Within r2SCAN+rVV10, Na<sub>2</sub>HgO<sub>2</sub> (I4/mmm) is found to have a net magnetization of 0.00 μ_B/atom.
The (110) facet of B2 ZrCo was studied in DFT-r2SCAN, where its ΔE_F* (r2SCAN) equals -2.65 eV.
In the lab, RbCdAuS2 (Pcca) shows a volume of 27.03 Å³/atom (diffraction). RbCdAuS<sub>2</sub> (Pcca) was studied in DFT-r2SCAN, where its average volume per atom equals 27.7 Å3/atom.
The (11-20) facet of Sr<sub>3</sub>SmRhO<sub>6</sub> (R-3c) was studied in DFT-r2SCAN (remark: 4f levels left out), where its E<sub>vac</sub> − E<sub>VBM</sub> equals 2.86 eV.
Within r2SCAN+rVV10, the (210) facet of ThTcGe<sub>2</sub> (Pnma) is found to have a vacuum work function of 4.18 eV.
Within r2SCAN+rVV10, NaSH (P2<sub>1</sub>/m) is found to have an average volume per atom of 16.6 Å3/atom.
Ga<sub>2</sub>SiS (I-42d) was studied in r2SCAN+rVV10, where its net magnetization equals 0.00 μ_B/atom.
MnB4 (Pnnm) was studied in DFT-r2SCAN, where its net magnetization equals 0.00 μ_B/atom.
Within DFT-HSE06, In2Ge2O7 (Fd-3m) (remark: or more) is found to have a minimum vertical separation between the two lowest conduction bands near the CBM (HSE06) of 3 eV.
CuTa2S4 (Pmn21) was studied in optB86b-vdW, where its net magnetization equals 0.00 μ_B/atom.
Cu<sub>9</sub>Au<sub>5</sub> (C2/m) was studied in DFT-r2SCAN, where its net magnetization equals 0.00 μ_B/atom.
Within r2SCAN+rVV10, Pb<sub>4</sub>Sn<sub>11</sub>WTe<sub>16</sub> (I4/mmm) is found to have a ρ<sub>calc</sub> of 7.10 g cm⁻³, a formation energy ΔE<sub>cp</sub> relative to the most competing phases of 103 meV/atom, a cohesive energy per atom of 3.31 eV/atom and a DOS(E<sub>F</sub>) of 0.19 per eV per atom.